Computed values

GaV3Ta3Ge in R3 | PET-MAD-S 1.6 (machine-learned potential) | bulk elastic modulus 164 GPa
MoSSe, freestanding sheet | GFN1-xTB (tight binding) | minimum optical phonon frequency ω_min at the Γ point (imaginary modes negative) 97.16 cm⁻¹
cubic GeTe in Fm-3m, -1.5% biaxial strain in the (001) plane | r²SCAN | mean density of states in a window of roughly ±0.4 eV centred on EF 0.137 states/eV per atom
Cu3PTe4 in I-42m, -1% biaxial strain parallel to (100) | MACE-MPA-0 (machine-learned potential) | E_strain 0.902 meV per atom | mean in-plane normal stress in the tension-positive convention -0.556 GPa
W2AlN3 in P3m1 | PBE | mean density of states in a window of roughly ±0.4 eV centred on EF 0.548 states/eV per atom
Zn7S4Se3 in R3m, R3m configuration, 14% heteroatomic pairs | r²SCAN | mass density 4.675 g cm⁻³ | average nearest-neighbor distance ⟨dNN⟩ 2.366 Å | a 3.893 Å | unit-cell edge length c 66.79 Å
InGaAl2O6 in Cm | MACE-MPA-0 (machine-learned potential) | formation energy from the elements -2.47 eV/atom
Pt5SbPb in P4/mmm | PET-MAD-S 1.6 (machine-learned potential) (remark: without LO-TO splitting) | maximum zone-center phonon frequency (no LO-TO splitting) 162 cm⁻¹
2H-AlP | PBE | mass density 2.307 g cm⁻³ | average nearest-neighbor distance ⟨dNN⟩ 2.381 Å | a 3.886 Å | unit-cell edge length c 6.380 Å | mean distance between the aluminum site and the 4 closest atoms 2.384 Å [experiment: AlP (zincblende, F-43m): density = 2.38 g/cm³]
MgGeN2 in R3m, -1% biaxial strain parallel to (0001) | PBE | V/N 12.1 Å^3/atom
GaP | r²SCAN | hole effective mass mh* harmonically averaged over directions 0.226 m₀ [experiment: hole mass = 0.6 m_e (single value)]
KNa2S3 in Amm2, uniaxial [100] strain of +1.5% | vdW-DF-cx | hole effective mass mh* harmonically averaged over directions 1.427 m₀
Ru11Rh in Amm2, -1.2% biaxial strain in the (010) plane | r²SCAN | a 8.430 Å | unit cell dimension b 2.724 Å | unit-cell edge length c 13.89 Å | mass density 12.65 g cm⁻³ | average nearest-neighbor distance ⟨dNN⟩ 2.609 Å | min. Rh–1NN distance 2.631 Å
Al4AsSb3 in Cmmm | LDA | V/N 20.4 Å^3/atom
wurtzite SiGe in P63mc, +0.8% biaxial strain in the (10-10) plane | PET-OMat-S (machine-learned potential) (remark: without LO-TO splitting) | maximum zone-center phonon frequency (no LO-TO splitting) 394 cm⁻¹ [experiment: Si0.5Ge0.5 (diamond-type random alloy, Fd-3m): highest zone-centre phonon = 490 cm⁻¹ (film, 300 K, Raman scattering)]
MoWS2Se2 in Cm, (100) in-plane biaxial strain of +1.5%, no out-of-plane cell relaxation | LDA | hole effective mass mh* harmonically averaged over directions 0.742 m₀